Simulation summary

## Nb2AuZn3 (No. 166)
r2SCAN results
volume: 15.5 Å³ per atom

## Ni2GaAl2Si (P-4m2)
r2SCAN, for the best-conducting or the mean polarisation results
energy of the lowest plasmon for the best-conducting or the mean polarisation: 17.30 eV

## Os2BeSi (No. 123)
r2SCAN results
density: 14.76 g/cm³
cohesive energy: 6.42 eV/atom
states at Fermi level: 0.49 per eV per atom

## K2(HTeO3)2·H2O (P21)
a switching path (energies and Berry phases in r2SCAN+rVV10) results
ideal switching field: 21.9 MV/cm

## LaGe (No. 63)
r2SCAN+rVV10 results
volume: 26.7 Å³ per atom

## CaSnSb2Br4 (No. 11)
r2SCAN+rVV10 results
volume: 33.8 Å³ per atom

## Li3AuS2 (No. 72)
an optimally tuned hybrid with spin-orbit coupling results
calculated band gap: 3.28 eV

## TlBiSe2 (No. 156)
r2SCAN+rVV10 results
formation energy: -0.50 eV per atom

## LiPt2B2 (No. 139), wavelength: 633, thickness: 10
PBEsol results
least plasma energy over polarisations: 4.46 eV
reflectance at 633 nm: 48 %
plasmonic quality −ε1/ε2 at 633 nm: 0.00
lightness L*: 72
redness a*: 4
yellowness b*: -1

## Cd2PCl2 (P21/c)
r2SCAN+rVV10 results
volume: 23.6 Å³ per atom
lab value: volume 23.90 Å³/atom (diffraction)

## NiSbAs (Pmn21)
r2SCAN results
density: 7.60 g/cm³
energy above competing phases: 11 meV/atom
cohesive energy: 3.58 eV/atom
states at Fermi level: 0.43 per eV per atom

## TaS (No. 187)
linear response in PBEsol results
electron-phonon coupling λ: 0.84

## Ti3P (No. 82)
r2SCAN results
density: 4.72 g/cm³
energy above competing phases: 15 meV/atom
cohesive energy: 5.27 eV/atom
states at Fermi level: 0.62 per eV per atom
lab value: Ti3P (P42/n): density 4.624 g/cm³ (X-ray)

## PdSe6Br2 (No. 2)
an independent-particle absorption spectrum (r2SCAN, shifted to HSE06's gap) results
photon energy at which absorption reaches 1 per μm: 1.85 eV
electronic permittivity by independent particles: 8.63
spread of the onset of absorption between polarisations: 0.26 eV
calculated height of the onset of absorption above the band gap: 0.36 eV

## Eu3MgSi2O8 (No. 15)
r2SCAN, at 300 K with vibrations results
volume at 300 K with vibrations by r2SCAN: 12.92 Å³ per atom

## Sc3N2H2 (R-3m)
PBE results
calculated band gap: 0.00 eV

## Ba3WO5Cl2 (No. 38)
r2SCAN results
electronic permittivity: 3.39

## In5Te6Cl3 (Pm)
r2SCAN+rVV10 results
formation energy: -0.68 eV per atom

## Ca4AsCl5 (No. 166)
HSE06 results
calculated least direct gap: 3.12 eV

## wurtzite MgS
r2SCAN+rVV10 results
hole mass in the heaviest direction: 3.27 mₑ
holes' distance to the next band at their edge: 0.12 eV
electrons' least distance to the next band, among the states near their edge: 1.20 eV
holes' least distance to the next band, among the states near their edge: 0.03 eV

## rhombohedral GeSe
r2SCAN results
mean electron effective mass: 0.24 electron masses

## LaNi2Al4Si (No. 71)
PBEsol results
density: 4.99 g/cm³
states at Fermi level: 0.33 per eV per atom

## Li2MgSiS4 (No. 82)
r2SCAN results
density: 1.99 g/cm³
energy above competing phases: 0 meV/atom
cohesive energy: 4.01 eV/atom

## TlSrPS4 (No. 11)
HSE06 results
calculated least direct gap: 3.28 eV
calculated band gap with spin-orbit coupling: 3.14 eV